{"compound": "BeZn3Te4", "space_group": "P3m1, #156", "method": "PBEsol", "εs": 10}
{"compound": "ordered W0.5Mo0.5Si2", "space_group": "P4/mmm, #123", "system": "-1% uniaxial strain along [110]", "method": "PET-OMat-S (machine-learned potential)", "energy relative to the unstrained structure [meV/atom]": 1.832, "uniaxial tensile stress (negative in compression) [GPa]": -4.304}
{"compound": "rhombohedral BiFeO3", "method": "TPSS", "calculated smallest valence-to-conduction band gap at the same k-point [eV]": 1.136}
{"compound": "W2MoO9", "space_group": "Cmmm", "method": "PBEsol", "formation enthalpy [eV/atom]": -2.1}
{"compound": "HfSe2", "system": "two-dimensional (2D) nanosheet, on the lattice of HfS2", "method": "PBE", "remark": "doubtful: the gap is so narrow that the bands may be inverted", "orientationally averaged effective hole mass (harmonic average) [mₑ]": 0.167}
{"compound": "HfSiO4", "space_group": "F-43m, #216", "method": "PBEsol", "lowest optical phonon frequency at Γ (imaginary shown as negative) [1/cm]": 54.67, "mean clamped-ion dielectric constant": 2.243, "long-wavelength refractive index n∞ averaged over polarisation directions": 1.498, "birefringence (ne − no)": 0.000, "measured": "HfSiO4 (phase not stated): electronic permittivity 3.8"}
{"compound": "Ba2ZrTiO6", "space_group": "P4/mmm, #123", "system": "+1.6% uniaxial strain along [110]", "method": "r2SCAN", "energy relative to the unstrained structure [meV/atom]": 2.702, "uniaxial tensile stress (negative in compression) [GPa]": 4.132}
{"compound": "8H-SiC", "space_group": "P63mc", "system": "+1.6% biaxial strain in the (0001) plane, other dimensions held", "method": "PBE", "remark": "doubtful", "energy relative to the unstrained structure [meV/atom]": 8.669}
{"compound": "PbI2", "system": "two-dimensional (2D) nanosheet", "method": "LDA", "ionization potential (IP) [eV]": 6.4}
{"compound": "Mo4S3Se4Te", "space_group": "Cm, #8", "system": "-0.8% uniaxial strain along [010]", "method": "PBE+D3(BJ)", "orientationally averaged effective hole mass (harmonic average) [mₑ]": 1.031, "energy relative to the unstrained structure [meV/atom]": 0.778, "uniaxial tensile stress (negative in compression) [GPa]": -1.511}
{"compound": "Sn2GePb", "space_group": "P3m1, #156", "system": "-3% uniaxial strain along [0001]", "method": "rev-vdW-DF2", "volume [Å3/atom]": 35}
{"compound": "D022 VAl3", "space_group": "I4/mmm, #139", "method": "PBE", "ρ [g cm⁻³]": 3.717, "mean NN distance [angstrom]": 2.663, "lattice parameter a [angstrom]": 3.766, "lattice parameter c [angstrom]": 8.310, "average distance from the V site to its 12 nearest neighbors [angstrom]": 2.757, "measured": "a = 3.78, c = 8.321 Å (diffraction)"}